* ordered Cs$_{0.5}$Rb$_{0.5}$Br (space group #225): r²SCAN+rVV10 calculated band gap 5.05 eV
* Na$_{4}$Fe$_{5}$O$_{10}$ (space group #1): r²SCAN+U volume 11.1 Å³/atom
* TlFe$_{2}$O$_{5}$ (space group #2): r²SCAN+U volume 11.5 Å³/atom
* AuSbTe (space group #15): r²SCAN with spin-orbit coupling spin splitting at the valence edge in r2SCAN 0.000 meV, Rashba coefficient of the valence edge in r2SCAN 0.00 eV Å, spin splitting at the conduction edge in r2SCAN 0.000 meV, Rashba coefficient of the conduction edge in r2SCAN 0.00 eV Å, valley splitting of the valence edge in r2SCAN 0.000 meV
* manganese tetrafluoride (space group #2): hybrid DFT (HSE06) largest atomic moment 2.37 μB, magnetisation 0.00 T, lead of parallel spins over the best other order -6 meV per magnetic atom
* Li4Cr3F12 (space group Pnnn): r²SCAN+U (remark: the magnetic order is undecided) largest atomic moment 3.11 μB, magnetisation 0.57 T, lead of parallel spins over the best other order 0.0 meV per magnetic atom
* ordered AuBr$_{0.25}$Cl$_{0.75}$ (space group #25), compare: mixture: RPBE volume in RPBE 55.52 Å³ per atom, formation energy in RPBE -0.289 eV per atom
* K$_{2}$CrS$_{2}$ (space group #72): DFT (PBE) largest atomic moment 2.80 μB, magnetisation 0.00 T, lead of parallel spins over the best other order -161 meV per magnetic atom
* ScAuSi (space group #187): DFT (r2SCAN) formation energy -0.81 eV/atom
* sodium cobalt pyrophosphate (space group #2): DFT (r2SCAN) formation energy -2.22 eV/atom
* LaNi4F12 (space group Im-3): DFT (r2SCAN) largest atomic moment 1.79 μB, magnetisation 0.00 T, size of the spin polarisation at Fermi level 0.0 %, lead of parallel spins over the best other order -12 meV per magnetic atom
* GdNb$_{2}$BeB$_{5}$ (space group #194): DFT (r2SCAN) largest atomic moment 7.00 μB, magnetisation 0.87 T, size of the spin polarisation at Fermi level 9 %, lead of parallel spins over the best other order 0.0 meV per magnetic atom
* protactinium (space group #139): DFT (r2SCAN) magnetic moment 0.00 μB/atom
* CePd3Al5 (space group Cmcm, no. 63): DFT (r2SCAN) (remark: the magnetic order is undecided) magnetic moment 0.13 μB/atom
* CaCuSn (space group #194): DFT (PBE) magnetic moment 0.00 μB/atom
* La$_{3}$SiBi$_{2}$ (space group #12): DFT (r2SCAN) magnetic moment 0.00 μB/atom
* Ta$_{3}$Cr$_{3}$SiP$_{2}$ (space group #189): DFT (r2SCAN) formation energy -0.59 eV/atom
* lutetium tellurate (space group #150): DFT (r2SCAN) electronic permittivity by r2SCAN 3.71
* NiMnS$_{4}$ (space group #14): DFT (r2SCAN) volume 16.9 Å³/atom
* SrYCuCoO$_{5}$ (space group #99): DFT (r2SCAN) density 5.76 g/cm³, cohesive energy 5.48 eV/atom
* C14 Laves phase MgZn$_{2}$, compare: elements: RPBE volume in RPBE 17.37 Å³ per atom, formation energy in RPBE -0.132 eV per atom [lab value: volume 16.23 Å³/atom (diffraction), formation enthalpy -32.7 kJ/mol (MgZn2 type (C14), 298 K)]
* Cs2KFeF6 (space group Fm-3m): DFT (r2SCAN) magnetic moment 0.50 μB/atom
* Cs$_{2}$Ag$_{2}$CrSe$_{4}$ (space group #72): r²SCAN+rVV10 calculated band gap 0.28 eV
* zinc telluride (space group #136): HSEsol volume 29.5 Å³/atom [lab value: ZnTe (F-43m): volume 28.22 Å³/atom (diffraction)]